When CoMnP (space group #189) (-0.75% strain applied along the [1-100] axis) is calculated with MACE-MPA-0 (machine-learned potential), the atomic volume is 11.2 Å3/atom. Measurements on unstrained CoMnP (Pnma) find a volume of 11.68 Å³/atom (diffraction).
When B7N4P3 (space group R3m) (+0.75% biaxial strain in the (0001) plane) is calculated with PET-MAD-S 1.6 (machine-learned potential), the atomic volume is 8.4 Å3/atom.
We ran r2SCAN on GaIn3SeTe3 (space group #71) (+2.4% strain applied along the [100] axis) (remark: doubtful) and found that its elastic strain energy is 3.862 meV per atom.
When KCu3O2 (space group R-3m) (at 2.5 GPa) is calculated with PBEsol, the atomic volume is 15.6 Å3/atom.
When Na2NiTiO4 (space group P2/m) is calculated with RPBE+U, the net spin moment is 0.25 μ_B/atom.
We ran rigid-ion Morse (force field) on anatase-type O2Sn (-3% strain applied along the [110] axis) and found that its atomic volume is 13.1 Å3/atom. In the lab, unstrained O2Sn (P42/mnm) shows a volume of 11.92 Å³/atom (diffraction).
We ran PBE on HfO5W (space group #31) (+1% biaxial strain parallel to (100)) and found that its m_e* is 0.81 m_e.
We ran PBEsol on InN2Sc (space group #10) and found that its E_form is -0.94 eV per atom.
We ran HSE06@PBE on wurtzite LiBr (space group P63mc) and found that its computed minimum direct energy gap is 5.971 eV. Experimentally, LiBr (NaCl structure, Fm-3m) has a band gap of 7.95 eV.
When Pb4SSe2Te (space group #160) (+1% biaxial strain parallel to (0001)) is calculated with PBE, the harmonic average of the effective mass of holes over crystal directions is 0.143 m_e, the elastic strain energy is 1.257 meV per atom and the direction-averaged in-plane stress σ_ip (positive for tension) is 0.668 GPa.
We ran rVV10 on polar orthorhombic HfO2 (space group #29) and found that its atomic volume is 11.4 Å3/atom. In experiments on HfO2 (P21/c), the volume is 11.53 Å³/atom (diffraction).
When O9Ru2SnSr3 (space group #123) ((110) plane strained biaxially by +2%, remaining dimensions unchanged) is calculated with PBE (remark: doubtful), the average DOS within approximately ±0.4 eV of the Fermi level is 0.318 states/eV per atom and the elastic strain energy is 10.56 meV per atom.
We ran PBE on Al3AsP2 (space group #44) (+0.8% biaxial strain parallel to (001)) and found that its elastic strain energy is 0.999 meV per atom and its direction-averaged in-plane stress σ_ip (positive for tension) is 0.939 GPa.
When Sr5Co2MoO10 (space group I4/mmm) is calculated with PBE+U, the net spin moment is 0.37 μ_B/atom.
We ran PBE on MgSe2Zn (space group #166) and found that its E_form is -0.80 eV per atom.
We ran PET-OMat-S+D3(BJ) (machine-learned potential) on Cd4SSeTe2 (space group #6) and found that its E_form is -0.46 eV per atom.